Relaxed structures from a DFT study of K on W's site in WS2 (P63/mmc)

They can include metastable forms and reference structures, such as a clean host or a free molecule. Learned potentials proposed many of the starting structures, and made any amorphous part.

A periodic cell (KS76W37, charge -2, atomic moments summing to 0.9 μB), relaxed in r2SCAN+rVV10:
114
Lattice="-11.0967 -8.2372 0 -12.6819 5.4914 0 -6.341 0 -12.4942" pbc="T T T"
S -17.449 -4.255 -10.987
S -28.232 -2.006 -11.001
S -8.185 0.765 -10.976
S -23.719 -4.601 -10.943
S -20.562 -4.599 -10.902
S -14.349 -4.627 -10.886
S -25.24 -1.887 -10.947
S -12.736 -1.88 -10.942
S -9.616 -1.905 -10.943
S -22.148 -1.838 -10.937
S -19.044 -1.71 -10.94
S -15.855 -1.71 -10.949
S -23.823 0.881 -10.937
S -14.268 0.912 -10.946
S -11.192 0.863 -10.942
S -20.629 0.964 -10.939
S -17.46 0.98 -10.942
S -15.754 3.593 -10.945
S -19.029 3.734 -10.893
W -14.128 -6.522 -9.371
K -17.399 -6.408 -9.371
W -25.28 -3.706 -9.371
W -22.15 -3.675 -9.371
W -12.732 -3.701 -9.371
W -19.031 -3.514 -9.371
W -15.898 -3.495 -9.371
W -11.177 -0.969 -9.371
W -8.078 -0.967 -9.371
W -23.726 -0.943 -9.371
W -14.272 -0.89 -9.371
W -20.613 -0.849 -9.371
W -17.448 -0.823 -9.371
W -22.253 1.798 -9.371
W -15.831 1.811 -9.371
W -12.706 1.811 -9.371
W -9.626 1.757 -9.371
W -19.043 1.883 -9.371
W -17.295 4.504 -9.371
S -14.349 -4.627 -7.855
S -20.562 -4.599 -7.84
S -11.141 -4.61 -7.805
S -17.449 -4.255 -7.755
S -25.24 -1.887 -7.795
S -12.735 -1.88 -7.8
S -9.616 -1.905 -7.799
S -22.148 -1.838 -7.805
S -19.045 -1.71 -7.801
S -15.855 -1.71 -7.792
S -8.184 0.765 -7.766
S -14.268 0.912 -7.795
S -11.191 0.862 -7.8
S -20.629 0.964 -7.803
S -17.46 0.98 -7.8
S -15.755 3.593 -7.797
S -12.622 3.636 -7.799
S -19.029 3.734 -7.849
S -15.551 -7.497 -7.741
S -17.436 -6.406 -4.7
S -14.259 -6.406 -4.686
S -11.095 -6.406 -4.673
S -22.193 -3.657 -4.683
S -19.026 -3.657 -4.69
S -15.848 -3.659 -4.691
S -12.679 -3.663 -4.682
S -9.515 -3.663 -4.681
S -20.611 -0.914 -4.681
S -17.438 -0.915 -4.687
S -14.265 -0.914 -4.685
S -11.096 -0.916 -4.686
S -7.927 -0.919 -4.69
S -4.754 -0.919 -4.689
S -19.025 1.832 -4.686
S -15.852 1.831 -4.684
S -12.682 1.833 -4.684
S -9.515 1.833 -4.691
S -14.266 4.58 -4.682
W -12.682 -7.321 -3.114
W -20.608 -4.575 -3.125
W -17.437 -4.575 -3.134
W -14.267 -4.576 -3.123
W -11.097 -4.575 -3.113
W -7.926 -4.575 -3.121
W -22.192 -1.83 -3.113
W -19.023 -1.83 -3.124
W -15.852 -1.83 -3.126
W -12.681 -1.83 -3.123
W -9.511 -1.83 -3.123
W -6.34 -1.83 -3.125
W -17.439 0.916 -3.124
W -14.267 0.916 -3.123
W -11.096 0.916 -3.125
W -7.926 0.916 -3.135
W -4.754 0.916 -3.132
W -15.852 3.662 -3.123
W -12.681 3.662 -3.122
S -14.273 -6.406 -1.56
S -22.191 -3.665 -1.557
S -19.019 -3.662 -1.565
S -15.854 -3.662 -1.565
S -12.686 -3.658 -1.557
S -9.508 -3.657 -1.556
S -6.341 -3.66 -1.561
S -20.603 -0.913 -1.557
S -17.436 -0.915 -1.564
S -14.268 -0.915 -1.562
S -11.096 -0.914 -1.562
S -7.925 -0.911 -1.566
S -4.756 -0.912 -1.564
S -15.854 1.83 -1.562
S -12.681 1.832 -1.561
S -9.508 1.829 -1.567
S -6.341 1.832 -1.574
S -14.268 4.574 -1.557
S -11.096 -6.406 -1.547

A periodic cell (KS76W37, atomic moments summing to 0.9 μB), relaxed in r2SCAN+rVV10 with forces of up to 0.19 eV/Å left:
114
Lattice="-11.0967 -8.2372 0 -12.6819 5.4914 0 -6.341 0 -12.4942" pbc="T T T"
S -17.453 -4.092 -11.07
S -28.131 -2.066 -11.064
S -8.302 0.698 -11.064
S -23.713 -4.6 -10.909
S -20.545 -4.599 -10.892
S -14.359 -4.627 -10.872
S -25.214 -1.888 -10.909
S -12.741 -1.881 -10.904
S -9.635 -1.927 -10.917
S -22.146 -1.832 -10.897
S -19.05 -1.658 -10.913
S -15.842 -1.675 -10.917
S -23.819 0.884 -10.9
S -14.266 0.913 -10.891
S -11.23 0.853 -10.916
S -20.632 0.962 -10.903
S -17.449 0.988 -10.903
S -15.727 3.571 -10.909
S -19.021 3.72 -10.896
K -17.417 -6.381 -9.718
W -14.126 -6.527 -9.358
W -19.01 -3.478 -9.382
W -15.89 -3.468 -9.357
W -8.078 -0.971 -9.38
W -9.634 1.721 -9.376
W -17.29 4.51 -9.381
W -25.272 -3.705 -9.334
W -22.141 -3.678 -9.342
W -12.732 -3.7 -9.336
W -11.176 -0.967 -9.337
W -23.722 -0.933 -9.326
W -14.264 -0.895 -9.318
W -20.616 -0.847 -9.327
W -17.44 -0.814 -9.332
W -22.247 1.795 -9.329
W -15.831 1.812 -9.318
W -12.703 1.826 -9.322
W -19.041 1.884 -9.341
S -15.661 -7.423 -7.826
S -20.52 -4.615 -7.846
S -14.363 -4.628 -7.834
S -11.144 -4.601 -7.759
S -17.441 -4.338 -7.813
S -25.259 -1.878 -7.763
S -12.728 -1.888 -7.755
S -9.595 -1.883 -7.772
S -22.145 -1.849 -7.765
S -19.034 -1.725 -7.765
S -6.344 -1.738 -7.841
S -8.097 0.818 -7.834
S -11.169 0.865 -7.764
S -20.622 0.97 -7.76
S -17.467 0.987 -7.754
S -15.773 3.625 -7.767
S -12.609 3.65 -7.754
S -15.862 -1.723 -7.747
S -14.264 0.915 -7.742
S -17.436 -6.404 -4.681
S -14.26 -6.407 -4.669
S -11.094 -6.404 -4.653
S -22.19 -3.655 -4.666
S -19.022 -3.656 -4.672
S -15.851 -3.656 -4.673
S -12.679 -3.662 -4.666
S -9.514 -3.661 -4.665
S -20.609 -0.914 -4.664
S -17.437 -0.912 -4.668
S -14.265 -0.912 -4.667
S -11.095 -0.914 -4.669
S -7.926 -0.915 -4.675
S -4.754 -0.914 -4.673
S -19.024 1.835 -4.67
S -15.852 1.833 -4.667
S -12.68 1.833 -4.668
S -9.512 1.833 -4.675
S -14.265 4.583 -4.663
W -12.683 -7.321 -3.096
W -20.605 -4.576 -3.109
W -17.437 -4.574 -3.114
W -14.268 -4.574 -3.11
W -11.097 -4.573 -3.096
W -7.925 -4.573 -3.107
W -22.19 -1.831 -3.096
W -19.022 -1.829 -3.106
W -15.852 -1.828 -3.108
W -12.682 -1.829 -3.107
W -9.51 -1.828 -3.108
W -6.341 -1.828 -3.109
W -17.439 0.917 -3.107
W -14.267 0.918 -3.106
W -11.095 0.917 -3.109
W -7.926 0.917 -3.116
W -4.756 0.917 -3.114
W -15.853 3.662 -3.107
W -12.68 3.661 -3.107
S -7.924 -0.909 -1.55
S -6.341 1.833 -1.555
S -14.276 -6.402 -1.547
S -11.095 -6.405 -1.53
S -22.189 -3.668 -1.544
S -19.019 -3.661 -1.548
S -15.853 -3.659 -1.549
S -12.689 -3.655 -1.545
S -9.504 -3.653 -1.544
S -6.341 -3.657 -1.545
S -20.599 -0.91 -1.543
S -17.435 -0.912 -1.547
S -14.267 -0.911 -1.546
S -11.095 -0.912 -1.547
S -4.756 -0.91 -1.549
S -15.852 1.832 -1.546
S -12.68 1.832 -1.545
S -9.507 1.83 -1.55
S -14.267 4.571 -1.544

A periodic cell (KS36W17, net moment 1 μB), relaxed in HSE06:
54
Lattice="9.5115 0 0 4.7557 8.2372 0 0 0 12.4942" pbc="T T T"
S 1.966 0.66 1.424
S 7.58 0.706 1.427
S 9.485 4.136 1.424
S 4.761 0.882 1.592
S 6.357 3.64 1.626
S 4.747 6.405 1.618
S 7.973 6.44 1.58
S 11.068 6.431 1.591
S 3.09 3.612 1.651
K 9.549 1.864 2.647
W 7.926 4.69 3.128
W 6.424 7.26 3.12
W 12.602 7.293 3.139
W 3.236 1.722 3.179
W 6.282 1.757 3.153
W 4.731 4.549 3.156
W 11.044 4.69 3.174
W 9.516 7.327 3.177
S 7.875 0.882 4.635
S 1.698 0.839 4.666
S 3.116 3.631 4.679
S 6.368 3.649 4.662
S 9.503 3.819 4.677
S 4.758 6.419 4.66
S 4.782 0.896 4.758
S 7.933 6.42 4.752
S 11.1 6.444 4.753
S 3.167 1.825 7.805
S 6.343 1.825 7.805
S 9.512 1.83 7.811
S 4.755 4.574 7.799
S 7.929 4.573 7.804
S 11.092 4.573 7.803
S 6.341 7.325 7.806
S 9.511 7.322 7.806
S 12.681 7.325 7.804
W 3.175 3.664 9.347
W 6.344 3.664 9.348
W 4.76 6.409 9.348
W 11.102 6.41 9.35
W 1.589 0.919 9.359
W 4.761 0.919 9.352
W 7.932 0.919 9.358
W 9.516 3.665 9.357
W 7.929 6.409 9.35
S 3.174 1.833 10.899
S 6.338 1.832 10.899
S 9.511 1.83 10.911
S 4.754 4.574 10.897
S 7.919 4.577 10.897
S 11.102 4.578 10.898
S 6.338 7.314 10.899
S 9.511 7.319 10.899
S 12.682 7.315 10.898

A periodic cell (KS36W17, charge -1), relaxed in HSE06:
54
Lattice="9.5115 0 0 4.7557 8.2372 0 0 0 12.4942" pbc="T T T"
S 1.912 0.695 1.459
S 7.668 0.764 1.48
S 9.488 4.071 1.456
S 4.77 0.882 1.561
S 6.344 3.649 1.618
S 4.746 6.399 1.613
S 7.969 6.437 1.561
S 11.075 6.444 1.563
S 3.064 3.599 1.656
K 9.576 1.879 2.885
W 6.276 1.769 3.137
W 4.72 4.547 3.143
W 7.902 4.697 3.121
W 6.421 7.238 3.117
W 12.609 7.289 3.132
W 3.259 1.698 3.167
W 11.031 4.722 3.163
W 9.522 7.331 3.158
S 6.356 3.652 4.649
S 1.779 0.793 4.716
S 7.818 0.85 4.669
S 3.092 3.618 4.657
S 9.506 3.906 4.725
S 4.755 6.412 4.651
S 7.944 6.421 4.738
S 11.097 6.456 4.746
S 4.794 0.888 4.753
S 3.169 1.828 7.823
S 6.342 1.829 7.823
S 9.511 1.831 7.825
S 4.754 4.575 7.82
S 7.925 4.575 7.824
S 11.094 4.576 7.822
S 6.339 7.324 7.824
S 9.511 7.323 7.824
S 12.681 7.325 7.822
W 1.589 0.919 9.375
W 4.76 0.921 9.371
W 7.931 0.92 9.375
W 3.174 3.664 9.368
W 6.343 3.664 9.37
W 9.515 3.666 9.374
W 4.758 6.41 9.369
W 7.928 6.41 9.371
W 11.102 6.41 9.37
S 3.172 1.832 10.919
S 6.339 1.831 10.921
S 9.511 1.831 10.926
S 4.753 4.574 10.919
S 7.921 4.577 10.918
S 11.1 4.577 10.918
S 6.338 7.318 10.919
S 9.512 7.321 10.918
S 12.682 7.319 10.919

A periodic cell (KS36W17, charge -2, net moment 1 μB), relaxed in HSE06:
54
Lattice="9.5115 0 0 4.7557 8.2372 0 0 0 12.4942" pbc="T T T"
S 1.817 0.769 1.489
S 7.719 0.796 1.504
S 4.761 0.896 1.541
S 9.503 3.951 1.486
S 7.955 6.428 1.537
S 11.081 6.428 1.544
S 3.133 3.641 1.609
S 6.366 3.647 1.605
S 4.756 6.425 1.599
W 3.235 1.747 3.12
W 6.274 1.769 3.12
K 9.529 1.852 3.119
W 4.752 4.571 3.12
W 7.932 4.692 3.122
W 11.059 4.677 3.12
W 6.427 7.269 3.118
W 9.512 7.326 3.12
W 12.607 7.287 3.119
S 3.134 3.641 4.631
S 6.365 3.647 4.636
S 4.757 6.426 4.64
S 1.818 0.769 4.748
S 7.72 0.795 4.735
S 4.761 0.895 4.7
S 7.954 6.43 4.702
S 11.082 6.427 4.696
S 9.503 3.949 4.757
S 3.171 1.831 7.818
S 6.341 1.83 7.818
S 9.512 1.83 7.815
S 4.755 4.576 7.816
S 7.925 4.576 7.818
S 11.097 4.576 7.817
S 6.34 7.322 7.819
S 9.511 7.323 7.819
S 12.682 7.323 7.817
W 1.59 0.919 9.368
W 4.76 0.921 9.368
W 7.931 0.919 9.367
W 3.174 3.664 9.367
W 6.344 3.664 9.368
W 9.516 3.666 9.367
W 4.759 6.41 9.367
W 7.929 6.41 9.367
W 11.102 6.41 9.367
S 3.17 1.83 10.918
S 6.342 1.829 10.918
S 9.512 1.831 10.92
S 4.755 4.575 10.918
S 7.925 4.576 10.915
S 11.098 4.576 10.916
S 6.34 7.321 10.917
S 9.512 7.321 10.916
S 12.682 7.322 10.917

A periodic cell (KS36W17, charge -3), relaxed in HSE06:
54
Lattice="9.5115 0 0 4.7557 8.2372 0 0 0 12.4942" pbc="T T T"
S 1.797 0.79 1.496
S 7.696 0.784 1.489
S 9.508 3.909 1.5
S 7.958 6.423 1.54
S 11.077 6.406 1.546
S 4.746 0.907 1.551
S 3.169 3.663 1.596
S 6.368 3.655 1.596
S 4.76 6.441 1.599
W 3.218 1.793 3.119
W 6.272 1.788 3.12
K 9.492 1.815 3.12
W 4.767 4.587 3.119
W 11.084 4.643 3.12
W 7.946 4.674 3.12
W 6.438 7.288 3.118
W 9.508 7.317 3.119
W 12.602 7.281 3.119
S 3.169 3.662 4.643
S 6.367 3.654 4.642
S 4.762 6.441 4.641
S 1.799 0.787 4.74
S 7.698 0.782 4.749
S 4.746 0.905 4.688
S 9.509 3.906 4.74
S 7.957 6.425 4.699
S 11.08 6.405 4.692
S 3.171 1.832 7.813
S 6.342 1.83 7.814
S 9.512 1.831 7.815
S 4.756 4.578 7.814
S 7.927 4.577 7.813
S 11.096 4.577 7.811
S 6.342 7.323 7.814
S 9.512 7.324 7.815
S 12.681 7.324 7.813
W 1.592 0.918 9.369
W 4.759 0.924 9.368
W 7.929 0.918 9.368
W 3.174 3.664 9.368
W 6.346 3.665 9.368
W 9.516 3.668 9.367
W 4.76 6.412 9.368
W 7.928 6.409 9.368
W 11.104 6.407 9.368
S 3.17 1.829 10.925
S 6.342 1.829 10.923
S 9.512 1.832 10.921
S 4.757 4.577 10.922
S 7.927 4.577 10.922
S 11.098 4.577 10.923
S 6.343 7.323 10.923
S 9.513 7.322 10.921
S 12.682 7.323 10.923

A periodic cell (KS36W17, charge -4, net moment 1 μB), relaxed in HSE06:
54
Lattice="9.5115 0 0 4.7557 8.2372 0 0 0 12.4942" pbc="T T T"
S 1.798 0.797 1.495
S 7.728 0.795 1.486
S 4.762 0.904 1.542
S 9.521 3.892 1.496
S 7.962 6.42 1.546
S 11.093 6.411 1.544
S 3.177 3.659 1.596
S 6.375 3.654 1.595
S 4.772 6.436 1.601
W 3.241 1.787 3.119
W 6.277 1.785 3.117
K 9.508 1.815 3.149
W 4.776 4.582 3.119
W 11.098 4.648 3.118
W 7.952 4.664 3.117
W 6.439 7.285 3.122
W 9.521 7.32 3.117
W 12.614 7.277 3.121
S 3.177 3.658 4.641
S 6.377 3.652 4.638
S 4.771 6.432 4.642
S 4.765 0.901 4.691
S 7.964 6.42 4.689
S 11.092 6.409 4.69
S 1.819 0.785 4.761
S 7.71 0.781 4.77
S 9.522 3.913 4.755
S 3.173 1.83 7.814
S 6.341 1.827 7.811
S 9.513 1.831 7.809
S 4.759 4.579 7.809
S 7.924 4.576 7.816
S 11.098 4.576 7.813
S 6.337 7.32 7.815
S 9.513 7.323 7.814
S 12.682 7.326 7.81
W 1.589 0.917 9.366
W 4.761 0.918 9.369
W 7.931 0.919 9.367
W 3.179 3.666 9.367
W 6.342 3.658 9.367
W 9.516 3.663 9.367
W 4.755 6.41 9.367
W 7.928 6.412 9.368
W 11.103 6.41 9.366
S 3.171 1.83 10.922
S 6.344 1.826 10.925
S 9.514 1.829 10.923
S 4.761 4.577 10.925
S 7.923 4.574 10.917
S 11.097 4.577 10.918
S 6.338 7.322 10.921
S 9.515 7.321 10.922
S 12.682 7.324 10.922

A periodic cell (KS36W17, charge +1), relaxed in HSE06:
54
Lattice="9.5115 0 0 4.7557 8.2372 0 0 0 12.4942" pbc="T T T"
S 1.974 0.654 1.425
S 7.554 0.685 1.422
S 9.487 4.142 1.425
S 4.76 0.884 1.604
S 6.364 3.631 1.641
S 4.749 6.42 1.626
S 7.978 6.433 1.594
S 11.058 6.418 1.599
S 3.114 3.62 1.652
K 9.534 1.856 2.607
W 7.938 4.684 3.147
W 6.436 7.276 3.132
W 12.586 7.293 3.14
W 3.231 1.742 3.187
W 6.274 1.752 3.18
W 4.743 4.561 3.166
W 11.055 4.676 3.181
W 9.515 7.326 3.187
S 7.873 0.885 4.646
S 1.676 0.85 4.663
S 3.133 3.643 4.69
S 6.37 3.647 4.679
S 9.504 3.789 4.671
S 4.754 6.434 4.667
S 4.768 0.898 4.768
S 7.932 6.421 4.762
S 11.1 6.439 4.758
S 3.168 1.823 7.803
S 6.343 1.823 7.802
S 9.512 1.829 7.808
S 4.755 4.574 7.795
S 7.933 4.572 7.799
S 11.089 4.571 7.798
S 6.342 7.326 7.801
S 9.509 7.322 7.804
S 12.682 7.326 7.799
W 4.761 0.919 9.348
W 3.175 3.665 9.339
W 6.347 3.664 9.338
W 4.761 6.411 9.34
W 7.93 6.409 9.343
W 11.102 6.409 9.341
W 1.59 0.919 9.353
W 7.933 0.919 9.352
W 9.516 3.666 9.351
S 3.172 1.834 10.893
S 6.339 1.834 10.891
S 9.511 1.831 10.904
S 4.755 4.576 10.886
S 7.918 4.578 10.889
S 11.102 4.579 10.889
S 6.339 7.315 10.891
S 9.511 7.317 10.891
S 12.681 7.315 10.889

A periodic cell (KS36W17, charge -3), relaxed in HSE06:
54
Lattice="9.5115 0 0 4.7557 8.2372 0 0 0 12.4942" pbc="T T T"
S 1.816 0.779 1.476
S 7.73 0.805 1.487
S 4.771 0.89 1.523
S 9.509 3.941 1.474
S 7.948 6.425 1.547
S 11.082 6.441 1.528
S 3.121 3.632 1.613
S 6.357 3.653 1.6
S 4.756 6.42 1.601
W 3.255 1.736 3.122
W 6.268 1.777 3.118
K 9.536 1.85 3.119
W 4.741 4.565 3.12
W 7.927 4.669 3.12
W 11.058 4.697 3.119
W 6.413 7.276 3.121
W 9.52 7.331 3.12
W 12.608 7.284 3.122
S 3.12 3.634 4.627
S 6.358 3.653 4.636
S 4.756 6.419 4.642
S 4.774 0.888 4.718
S 7.949 6.425 4.693
S 11.082 6.438 4.712
S 1.817 0.779 4.765
S 7.732 0.802 4.753
S 9.509 3.94 4.766
S 3.172 1.83 7.814
S 6.341 1.828 7.813
S 9.512 1.831 7.813
S 4.756 4.577 7.812
S 7.924 4.575 7.814
S 11.096 4.577 7.812
S 6.339 7.322 7.815
S 9.511 7.324 7.814
S 12.681 7.326 7.81
W 1.59 0.919 9.367
W 4.76 0.919 9.368
W 7.931 0.92 9.367
W 3.176 3.665 9.367
W 6.342 3.661 9.367
W 9.515 3.666 9.367
W 4.756 6.41 9.367
W 7.928 6.41 9.367
W 11.102 6.411 9.366
S 3.17 1.829 10.923
S 6.344 1.827 10.925
S 9.512 1.831 10.922
S 4.757 4.576 10.923
S 7.925 4.575 10.918
S 11.097 4.577 10.92
S 6.339 7.322 10.921
S 9.512 7.321 10.921
S 12.681 7.324 10.921

A periodic cell (KS36W17, charge -1, net moment 2 μB), relaxed in HSE06:
54
Lattice="9.5115 0 0 4.7557 8.2372 0 0 0 12.4942" pbc="T T T"
S 1.81 0.779 1.495
S 7.703 0.787 1.492
S 4.754 0.897 1.55
S 9.505 3.93 1.497
S 7.955 6.425 1.538
S 11.076 6.417 1.547
S 6.372 3.647 1.603
S 3.155 3.654 1.598
S 4.757 6.444 1.603
W 3.225 1.768 3.119
W 6.274 1.762 3.119
K 9.508 1.829 3.132
W 4.76 4.579 3.119
W 7.952 4.679 3.12
W 11.07 4.657 3.119
W 6.443 7.293 3.118
W 9.509 7.321 3.118
W 12.586 7.297 3.118
S 6.371 3.646 4.636
S 3.155 3.653 4.639
S 4.757 6.445 4.634
S 1.818 0.773 4.747
S 4.753 0.895 4.687
S 9.506 3.937 4.748
S 7.955 6.425 4.699
S 11.077 6.417 4.689
S 7.695 0.781 4.752
S 3.172 1.831 7.819
S 6.34 1.831 7.819
S 9.512 1.83 7.816
S 4.756 4.577 7.818
S 7.925 4.576 7.819
S 11.098 4.576 7.818
S 6.341 7.322 7.82
S 9.511 7.323 7.82
S 12.682 7.322 7.819
W 1.59 0.92 9.368
W 4.76 0.921 9.368
W 7.931 0.92 9.367
W 3.175 3.666 9.367
W 6.345 3.665 9.368
W 9.516 3.666 9.366
W 4.76 6.41 9.367
W 7.929 6.41 9.367
W 11.102 6.41 9.367
S 3.171 1.831 10.917
S 6.341 1.831 10.917
S 9.511 1.831 10.918
S 4.756 4.576 10.918
S 7.926 4.576 10.915
S 11.098 4.577 10.915
S 6.341 7.322 10.916
S 9.512 7.322 10.915
S 12.682 7.322 10.915

A periodic cell (KS36W17, charge -2, net moment 3 μB), relaxed in HSE06 with forces of up to 0.11 eV/Å left:
54
Lattice="9.5115 0 0 4.7557 8.2372 0 0 0 12.4942" pbc="T T T"
S 1.804 0.786 1.476
S 7.718 0.797 1.474
S 4.762 0.893 1.542
S 9.508 3.923 1.477
S 7.948 6.423 1.546
S 11.079 6.429 1.542
S 3.148 3.649 1.601
S 6.363 3.651 1.6
S 4.756 6.433 1.602
W 3.231 1.765 3.12
W 6.275 1.773 3.119
K 9.515 1.835 3.12
W 4.753 4.574 3.12
W 7.944 4.661 3.12
W 11.07 4.662 3.119
W 6.423 7.295 3.12
W 9.514 7.325 3.12
W 12.599 7.294 3.121
S 3.148 3.649 4.638
S 6.363 3.65 4.638
S 4.756 6.433 4.639
S 4.763 0.891 4.698
S 7.949 6.422 4.694
S 11.08 6.426 4.698
S 1.805 0.785 4.763
S 7.719 0.796 4.766
S 9.508 3.922 4.763
S 3.172 1.83 7.817
S 6.341 1.829 7.816
S 9.512 1.831 7.814
S 4.756 4.577 7.814
S 7.925 4.576 7.816
S 11.097 4.577 7.815
S 6.34 7.323 7.817
S 9.51 7.322 7.818
S 12.683 7.325 7.814
W 1.59 0.92 9.368
W 4.76 0.92 9.368
W 7.931 0.92 9.367
W 3.176 3.665 9.367
W 6.344 3.664 9.367
W 9.516 3.666 9.367
W 4.758 6.41 9.367
W 7.928 6.41 9.367
W 11.102 6.41 9.366
S 3.171 1.831 10.92
S 6.343 1.829 10.921
S 9.512 1.831 10.92
S 4.756 4.576 10.92
S 7.926 4.575 10.917
S 11.097 4.577 10.918
S 6.34 7.322 10.919
S 9.511 7.321 10.917
S 12.682 7.323 10.918

A periodic cell (KS36W17, net moment 1 μB), relaxed in DD-RSH-CAM:
54
Lattice="9.5115 0 0 4.7557 8.2372 0 0 0 12.4942" pbc="T T T"
S 1.969 0.659 1.421
S 7.578 0.706 1.423
S 9.485 4.139 1.42
S 4.761 0.883 1.592
S 3.093 3.614 1.645
S 6.355 3.641 1.621
S 4.747 6.404 1.614
S 7.973 6.439 1.579
S 11.068 6.431 1.591
K 9.549 1.864 2.643
W 7.924 4.687 3.127
W 6.421 7.261 3.119
W 12.606 7.293 3.14
W 3.234 1.727 3.18
W 6.284 1.761 3.154
W 4.731 4.549 3.156
W 11.046 4.685 3.175
W 9.516 7.326 3.177
S 7.877 0.883 4.64
S 1.697 0.84 4.67
S 3.119 3.633 4.685
S 6.367 3.65 4.668
S 9.502 3.817 4.68
S 4.758 6.418 4.666
S 4.783 0.897 4.758
S 7.932 6.419 4.753
S 11.102 6.443 4.754
S 3.167 1.825 7.803
S 6.343 1.825 7.802
S 9.511 1.829 7.809
S 4.754 4.574 7.797
S 7.929 4.572 7.802
S 11.091 4.573 7.801
S 6.34 7.325 7.804
S 9.51 7.321 7.804
S 12.681 7.325 7.801
W 3.175 3.664 9.347
W 6.344 3.663 9.347
W 4.759 6.409 9.347
W 11.102 6.409 9.35
W 1.589 0.919 9.359
W 4.761 0.919 9.352
W 7.932 0.919 9.358
W 9.516 3.665 9.357
W 7.929 6.409 9.35
S 3.174 1.833 10.902
S 6.337 1.832 10.902
S 9.51 1.83 10.913
S 4.754 4.574 10.899
S 7.918 4.577 10.899
S 11.102 4.577 10.9
S 6.338 7.313 10.901
S 9.511 7.319 10.901
S 12.682 7.315 10.9

A periodic cell (KS36W17, charge -1), relaxed in DD-RSH-CAM:
54
Lattice="9.5115 0 0 4.7557 8.2372 0 0 0 12.4942" pbc="T T T"
S 1.914 0.695 1.455
S 7.668 0.764 1.476
S 9.489 4.073 1.452
S 4.77 0.884 1.561
S 6.344 3.65 1.614
S 4.747 6.399 1.609
S 7.969 6.437 1.56
S 11.076 6.443 1.563
S 3.066 3.6 1.651
K 9.575 1.879 2.882
W 6.278 1.771 3.137
W 4.719 4.547 3.143
W 7.902 4.693 3.12
W 6.419 7.24 3.116
W 12.612 7.291 3.133
W 3.257 1.702 3.168
W 11.033 4.718 3.164
W 9.522 7.331 3.157
S 1.779 0.793 4.719
S 7.819 0.851 4.675
S 3.093 3.619 4.663
S 6.356 3.654 4.654
S 9.505 3.906 4.729
S 4.755 6.411 4.655
S 7.943 6.42 4.738
S 11.098 6.456 4.746
S 4.795 0.89 4.753
S 3.168 1.828 7.82
S 6.342 1.829 7.821
S 9.511 1.831 7.823
S 4.753 4.575 7.817
S 7.925 4.575 7.822
S 11.093 4.576 7.82
S 6.339 7.323 7.823
S 9.511 7.323 7.822
S 12.68 7.325 7.82
W 1.589 0.919 9.375
W 4.76 0.921 9.371
W 7.931 0.92 9.375
W 3.174 3.664 9.369
W 6.343 3.664 9.37
W 9.515 3.666 9.374
W 4.758 6.41 9.369
W 7.928 6.41 9.371
W 11.102 6.41 9.37
S 3.172 1.832 10.922
S 6.339 1.831 10.923
S 9.51 1.831 10.929
S 4.753 4.574 10.921
S 7.92 4.577 10.92
S 11.1 4.577 10.921
S 6.337 7.317 10.922
S 9.511 7.321 10.921
S 12.681 7.319 10.922

A periodic cell (KS36W17, charge -2, net moment 1 μB), relaxed in DD-RSH-CAM:
54
Lattice="9.5115 0 0 4.7557 8.2372 0 0 0 12.4942" pbc="T T T"
S 1.819 0.768 1.486
S 7.72 0.797 1.502
S 4.762 0.898 1.54
S 9.502 3.953 1.484
S 7.955 6.428 1.536
S 11.082 6.428 1.543
S 3.133 3.641 1.606
S 6.365 3.649 1.6
S 4.756 6.425 1.595
W 3.234 1.747 3.12
W 6.276 1.772 3.12
K 9.531 1.852 3.119
W 4.751 4.571 3.12
W 7.93 4.691 3.122
W 11.058 4.676 3.12
W 6.427 7.268 3.118
W 9.512 7.325 3.12
W 12.609 7.288 3.119
S 3.134 3.641 4.634
S 6.364 3.648 4.64
S 4.758 6.426 4.643
S 7.721 0.796 4.737
S 4.762 0.896 4.7
S 7.954 6.43 4.704
S 11.084 6.427 4.697
S 1.82 0.768 4.751
S 9.502 3.951 4.758
S 3.171 1.831 7.815
S 6.34 1.83 7.815
S 9.511 1.83 7.813
S 4.754 4.576 7.814
S 7.924 4.576 7.815
S 11.096 4.576 7.814
S 6.34 7.321 7.816
S 9.511 7.323 7.816
S 12.681 7.323 7.814
W 1.59 0.919 9.368
W 4.759 0.921 9.368
W 7.93 0.919 9.367
W 3.174 3.664 9.367
W 6.344 3.664 9.368
W 9.515 3.666 9.367
W 4.759 6.41 9.367
W 7.929 6.41 9.367
W 11.102 6.409 9.367
S 3.17 1.829 10.921
S 6.341 1.829 10.921
S 9.511 1.831 10.922
S 4.755 4.575 10.921
S 7.925 4.575 10.918
S 11.097 4.576 10.919
S 6.34 7.32 10.92
S 9.512 7.321 10.919
S 12.682 7.321 10.919

A periodic cell (KS36W17, charge -3), relaxed in DD-RSH-CAM:
54
Lattice="9.5115 0 0 4.7557 8.2372 0 0 0 12.4942" pbc="T T T"
S 1.798 0.791 1.497
S 7.697 0.784 1.491
S 9.508 3.909 1.502
S 7.958 6.424 1.542
S 11.078 6.406 1.548
S 4.746 0.908 1.553
S 3.169 3.664 1.597
S 6.369 3.656 1.598
S 4.76 6.442 1.6
W 3.218 1.793 3.119
W 6.272 1.788 3.12
K 9.492 1.815 3.12
W 4.768 4.587 3.119
W 11.085 4.643 3.12
W 7.946 4.674 3.12
W 6.438 7.288 3.118
W 9.508 7.317 3.119
W 12.602 7.281 3.119
S 3.169 3.663 4.642
S 6.367 3.654 4.64
S 4.763 6.441 4.639
S 1.8 0.788 4.739
S 7.698 0.782 4.747
S 4.746 0.905 4.686
S 9.51 3.907 4.739
S 7.957 6.425 4.697
S 11.08 6.405 4.691
S 3.171 1.831 7.815
S 6.341 1.83 7.815
S 9.512 1.831 7.817
S 4.756 4.578 7.815
S 7.927 4.577 7.814
S 11.096 4.577 7.813
S 6.342 7.322 7.816
S 9.512 7.324 7.816
S 12.68 7.323 7.814
W 1.592 0.918 9.369
W 4.758 0.924 9.368
W 7.929 0.918 9.368
W 3.173 3.664 9.368
W 6.346 3.665 9.368
W 9.516 3.668 9.367
W 4.76 6.412 9.368
W 7.928 6.409 9.368
W 11.104 6.407 9.368
S 3.17 1.829 10.923
S 6.341 1.828 10.921
S 9.512 1.831 10.919
S 4.757 4.576 10.921
S 7.926 4.577 10.92
S 11.098 4.576 10.921
S 6.342 7.323 10.922
S 9.513 7.322 10.92
S 12.681 7.323 10.921
